SrNi₂Si₄ (Fddd, orthorhombic) was studied in PBE, where its net spin moment equals 0.0 μB/atom.

TiNb₄VN₆ (Pmm2, orthorhombic) was studied in PBEsol, where its ΔH_f equals -1.3 eV/atom.

Within PET-OMat-S (machine-learned potential), InBNAs (P3m1, trigonal) (remark: doubtful: it includes the strain energy of another functional's geometry) is found to have a ΔH_f of 0.4 eV/atom.

Ti2RuFeO6 (R3) (at 4.5 GPa) was studied in PBEsol, where its a equals 4.745 angstrom, its lattice parameter c equals 14.47 angstrom, its mass per unit volume equals 6.158 g/cm^3, its mean distance to the closest neighbouring atom equals 1.923 angstrom, its min. Ti–1NN distance equals 1.918 angstrom and its distance from Ti to its farthest first-shell neighbor equals 2.047 angstrom.

Within PBE, BiSbS3 (Cc) is found to have a calculated energy gap of 1.4 eV.

Within GW (G0W0 from PBE), ordered ScIn₀.₅Ga₀.₅S₃ (Cm, monoclinic) (+2% biaxial strain in the (001) plane) is found to have a calculated energy gap of 2.5 eV.

ZrTi3N4 (R-3m) was studied in SevenNet-l3i5 (machine-learned potential), where its ΔH_f equals -1.7 eV/atom.

Within PBE, defect chalcopyrite ZnGa₂S₄ (I4̄, tetragonal) (-1% biaxial strain in the (001) plane) is found to have an electron effective mass of 0.22 m_0.

Within PBE, RbCuMnS₂ (I4̄m2, tetragonal) (-1.5% biaxial strain in the (001) plane) (remark: doubtful) is found to have a harmonic mean of the directional hole effective masses of 0.661 m_0.

Within PBEsol, rutile GeO₂ is found to have an electron effective mass of 0.22 m_0.

When AuSn4 (Aea2) is measured, the volume is 24.84 Å³/atom (diffraction). eta-AuSn4 (Ccce) was studied in r2SCAN, where its atomic volume equals 25 Å³/atom.

Within HSE06@PBE, a sheet of ZrNBr is found to have a calculated E_g^dir of 3.284 eV.

Within LDA (VWN), TlAgSe (P4/mmm) (at 15 GPa) is found to have an electronic density of states near the Fermi level (within about 0.2 eV) of 0.398 states/eV per atom.

Within LAK, FeSe (Cmme, orthorhombic) (+2.4% biaxial strain in the (001) plane) is found to have a net spin moment of 0.0 μB/atom.

CuCoTiO₄ (Imma, orthorhombic) (-1.5% biaxial strain in the (001) plane) was studied in r2SCAN, where its calculated energy gap equals 0.7 eV.

Measurements on unstrained SiC (3C, F-43m) find a smallest direct gap of 5.8 eV (X5v-X1c critical point transition, assigned with band calculation, reflectivity). 10H-SiC (P3m1, trigonal) (+1.2% biaxial strain in the (0001) plane) was studied in PBE, where its calculated E_g^dir equals 3.118 eV.

Within HSE06@PBE, HfSiO₄ (P4̄m2, tetragonal) (at 20 GPa) is found to have a calculated E_g^dir of 4.337 eV.

Within PBE, InGa₃NSb₃ (R3m, rhombohedral) is found to have a ΔH_f of 0.1 eV/atom.

FeCo₂Ni (Cmmm, orthorhombic) was studied in PBEsol, where its net spin moment equals 1.7 μB/atom.

CdCuGa4O8 (F-43m) was studied in MACE-MPA-0 (machine-learned potential), where its atomic volume equals 11 Å³/atom.

Within PBE, K4CrPtF12 (R-3m) (+1.5% biaxial strain in the (0001) plane) (remark: doubtful) is found to have an electronic density of states near the Fermi level (within about 0.4 eV) of 0.218 states/eV per atom and a spin polarisation in the vicinity of the Fermi level of 97.66 %.

Ni₃AgAl₄ (Cmmm, orthorhombic) (-0.75% biaxial strain in the (001) plane) was studied in PBEsol, where its a equals 6.015 angstrom, its b-axis length equals 11.75 angstrom, its lattice parameter c equals 2.863 angstrom, its mass per unit volume equals 6.433 g/cm^3, its mean distance to the closest neighbouring atom equals 2.514 angstrom and its min. Ni–1NN distance equals 2.484 angstrom.

Experiment gives ZrTiO4 (Pbcn) a formation enthalpy of -2024.1 kJ/mol (298 K). ordered Zr₀.₅Ti₀.₅O₂ (P4̄m2, tetragonal) was studied in LDA (remark: doubtful: it includes the strain energy of another functional's geometry), where its ΔH_f equals -3.5 eV/atom.

ordered Ta₀.₅Nb₀.₅O₂ (Pmmm, orthorhombic) (+2.4% uniaxial strain along [010]) was studied in PBEsol (remark: doubtful), where its strain energy equals 9.234 meV/atom.